Computed values

## Rb2InLaI6 [R3], at 1 GPa
r²SCAN results
remark: without LO-TO splitting
ω_max(Γ): 134 cm⁻¹

## AuCsS₃ [No. 15]
HSEsol results
remark: without LO-TO splitting
ω_max(Γ): 470 cm⁻¹

## BaIr2Ni [R-3m]
HSE results
remark: without LO-TO splitting
ω_max(Γ): 237 cm⁻¹

## SrCrO4 [I41/amd]
r²SCAN results
remark: without LO-TO splitting
ω_max(Γ): 953 cm⁻¹
measured: SrCrO4 (P21/c): highest zone-centre phonon = 970 cm⁻¹ (single crystal, Raman spectroscopy)

## Ti₃TaSi₄ [No. 6]
GGA-PBEsol results
remark: without LO-TO splitting
ω_max(Γ): 467 cm⁻¹

## stannite Cu2ZnGeSe4 [I-42m]
GGA-PBEsol results
remark: without LO-TO splitting
ω_max(Γ): 260 cm⁻¹

## sudovikovite (PtSe₂), sheared by +0.75% between the [112̄0] and [0001] axes
HSE06+D3(BJ) results
remark: doubtful: it relaxed to a cell whose proportions differ from the given one's by over 8%; without LO-TO splitting
ω_max(Γ): 241 cm⁻¹

## PtBa₂H₄ [No. 139], constrained to the Sr₂PtH₄ lattice
GGA-PBEsol results
remark: without LO-TO splitting
ω_max(Γ): 1960 cm⁻¹